First-principles data

1. beta-Bi2Mo2O9: DFT (PBE) volume 15.5 Å³ per atom [measured: volume 14.81 Å³/atom (diffraction)]
2. dirubidium carbonate (P2_1/c): MACE-MPA-0 (a learned potential that was trained on PBE), at its own relaxed structure and not DFT's volume 19.3 Å³ per atom [measured: volume 17.97 Å³/atom (diffraction)]
3. orthorhombic bismuth orthotantalate: r2SCAN+D3 volume 13.7 Å³ per atom [measured: volume 13.72 Å³/atom (diffraction)]
4. GdAgGe (P-62m): rVV10 volume 21.8 Å³ per atom [measured: volume 20.92 Å³/atom (diffraction)]
5. manganese thiophosphate (C2/m): r2SCAN meta-GGA volume 21.5 Å³ per atom
6. CsSmGeSe4 (P212121): rev-vdW-DF2 volume 31.1 Å³ per atom [measured: volume 31.04 Å³/atom (298 K, diffraction)]
7. Ca2MgSi2O7 (P-421m): LAK volume 12.8 Å³ per atom [measured: volume 12.81 Å³/atom (297 K, diffraction)]
8. CsLaP4O12 (P21): r2SCAN+D4 volume 16.3 Å³ per atom [measured: volume 16.23 Å³/atom (293 K, diffraction)]
9. palladium cobalt oxide delafossite: r2SCANh volume 10.1 Å³ per atom
10. Tl6SI4 (P4/mnc): MS2 volume 37.3 Å³ per atom [measured: volume 36.69 Å³/atom (293 K, diffraction)]
11. gadolinium monosilicide (Pnma): BLYP volume 23.4 Å³ per atom [measured: volume 22.12 Å³/atom (diffraction)]
12. B1 calcium monosulfide: PBE0 volume 23.1 Å³ per atom [measured: volume 23.03 Å³/atom (diffraction)]
13. gamma′-trinickel aluminide (Pm-3m): HSE06+D3 volume 10.6 Å³ per atom
14. yttrium trichloride (C2/m): r2SCANh volume 32.1 Å³ per atom [measured: volume 31.05 Å³/atom (diffraction)]
15. monoclinic nickel diphosphide (C2/c): r2SCAN+D3 (remark: D3 may have made this false) volume 14.4 Å³ per atom [measured: volume 14.50 Å³/atom (diffraction)]
16. Tl2SnS3 (C2/m): OFR2 volume 27.1 Å³ per atom [measured: volume 27.15 Å³/atom (diffraction)]
17. Sc5Ga3 (P63/mcm): BEEF-vdW volume 21.2 Å³ per atom
18. Ba2InSbSe5 (Cmc2_1): r2SCAN meta-GGA volume 30.6 Å³ per atom [measured: volume 29.56 Å³/atom (153 K, diffraction)]
19. Ni2NbSn (Fm-3m): revPBE volume 15.1 Å³ per atom [measured: volume 14.58 Å³/atom (diffraction)]
20. zinc-blende copper monobromide: HSEsol volume 22.3 Å³ per atom [measured: volume 23.09 Å³/atom (diffraction)]
21. Nb5Si3 (I4/mcm): r2SCAN+D3 volume 15.9 Å³ per atom [measured: volume 15.91 Å³/atom (diffraction)]
22. α-titanium carbosilicide: MS2 volume 11.9 Å³ per atom [measured: volume 12.06 Å³/atom (diffraction)]
23. siderite (iron(II) carbonate) (R-3c): LAK volume 9.9 Å³ per atom [measured: volume 9.77 Å³/atom (diffraction)]
24. L12 CrPt3 (Pm-3m): MACE-MPA-0 (a learned potential that was trained on PBE), at its own relaxed structure and not DFT's volume 15.1 Å³ per atom [measured: volume 14.52 Å³/atom (diffraction)]